Calculated properties

YTaO4 [P-4m2]; MACE-MPA-0+D3(BJ) (machine-learned potential); mean atomic volume: 11.4 Å³/atom [experiment: YTaO4 (P2/c): volume = 12.25 Å³/atom (diffraction)]
TiCoNiSi6 [P3m1]; revPBE; density of electronic states g(E) within roughly 0.2 eV on either side of the Fermi level: 0.262 states/eV per atom